DFT results

ordered In<sub>0.5</sub>Ga<sub>1.5</sub>O<sub>3</sub> [#8], biaxially strained by -3% in the (010) plane by DFT (PBE) (remark: doubtful) => hole mass (harmonic mean over directions) 1.243 m_e
C2 Si1 Ti1 [#156], +3% (0001) biaxial strain, out-of-plane dimension fixed by DFT (PBEsol) => energy relative to the unstrained cell 27.53 meV/atom, mean in-plane stress, positive in tension 12.02 GPa
Cu2GaBTe4 [I-4] by DFT (PBEsol) (remark: doubtful) => mean electron mass 0.38 electron masses
Hf4AlC3 [P63/mmc] by PET-OMAD-S (machine-learned potential) => lowest optical phonon at the zone centre (negative if imaginary) 33.40 cm⁻¹
Al1 Be2 Cl1 N2 [#187] by SevenNet-l3i5+D3(BJ) (machine-learned potential) => energy of formation -1.01 eV per atom
ordered SnS<sub>1.5</sub>Se<sub>0.5</sub>, ultrathin sheet by DFT (LDA) (remark: doubtful: the cells may differ in a second way, such as a distortion that only some of them made, so their differences needn't come from the stated change) => ionization potential 6.67 eV
CaNS3 [R-3], on the lattice of CaNSe3 by HSE06+D3(BJ)-ATM => computed smallest direct gap 0.681 eV
Cl3 Cs2 I3 Sr2 [#115] by DFT (PBE) (remark: without LO-TO splitting) => top optical phonon 243 cm⁻¹
Al1 B4 N3 P2 [#8] by GFN1-xTB (tight binding) => volume 12.8 Å³ per atom
As3 Ga5 In1 P3 [#6] by MACE-MPA-0 (machine-learned potential) => shear modulus (Hill average) 36.04 GPa, Young's modulus (Hill average) 92.40 GPa
Cr2 O3 S3 [#12], lattice parameters set to Mo<sub>2</sub>O<sub>3</sub>S<sub>3</sub> values by DFT (PBEsol) (remark: doubtful) => mean distance to the nearest neighbour 1.943 Å, mean distance from the Cr site to its 3 nearest neighbours 1.836 Å
ordered Ta<sub>0.5</sub>Nb<sub>0.5</sub>W [#12], C2/m configuration, 67% heteroatomic pairs by DFT (PBE) => density 15.70 g/cm³, mean distance to the nearest neighbour 2.799 Å, lattice constant a 6.471 Å, lattice constant b 9.141 Å, lattice constant c 5.598 Å, β of the conventional cell 125.0 °
LaPt2Si [R-3m], +2% uniaxial strain along [11-20] by DFT (PBE) => density of states within about 0.2 eV of the Fermi level 0.450 states/eV per atom, mean Fermi velocity 6.246 10⁵ m/s, energy relative to the unstrained cell 3.116 meV/atom, uniaxial stress, positive in tension 2.359 GPa
La2 Ni1 Sb4 Zn1 [#115] by DFT (PBE) (remark: without LO-TO splitting) => top optical phonon 199 cm⁻¹
Au1 Sn3 [#221] by PET-OMAD-S (machine-learned potential) => elastic constant C11 60.64 GPa, elastic constant C12 64.50 GPa, elastic constant C44 12.52 GPa
Co1 O2 Zn1 [#156], P3m1 configuration, 50% heteroatomic pairs by DFT (PBEsol) => lattice constant a 3.190 Å, lattice constant c 15.73 Å, density 5.616 g/cm³, mean distance to the nearest neighbour 1.954 Å
Se4 Sn1 Zr1, ultrathin sheet, in-plane ε<sub>xx</sub> = ε<sub>yy</sub> = +0.75% by revPBE => work function 5.90 eV
Ag1 Cu2 Sn1 [#225] by PET-MAD-S 1.6 (machine-learned potential) => shear modulus (Hill average) 24.82 GPa, Young's modulus (Hill average) 68.98 GPa, elastic constant C11 111.5 GPa, elastic constant C12 100.4 GPa, elastic constant C44 58.69 GPa, Poisson's ratio (Hill average) 0.390
As2 In4 P1 Sb1 [#8] by DFT (PBEsol) => bulk modulus 54 GPa
Cd1 Pb2 Te3 [#164] by SevenNet-l3i5 (machine-learned potential) => volume 33.1 Å³ per atom
CsCl-type GdRh, under 4 GPa pressure by DFT (PBE) => lattice constant a 3.422 Å, density 10.78 g/cm³, mean distance to the nearest neighbour 2.964 Å [lab value: GdRh (CsCl type, Pm-3m) at ambient pressure: a = 3.442 Å]
Ag1 As1 Sr1 [#194], uniaxial strain ε = -2.4% along [1-100] by DFT (LDA) => mean transverse strain 0.794 %
Ba2CaWO6 [Fm-3m] by DFT (LDA) (remark: doubtful: it includes the strain energy of another functional's geometry) => energy of formation -3.17 eV per atom
LiInO2 [P63/mmc] by DFT (LDA) => computed band gap 1.95 eV [lab value: LiInO2 (I41/amd): optical gap = 4.0 eV (from a Tauc plot, at an unstated temperature, by diffuse reflectance, on a powder)]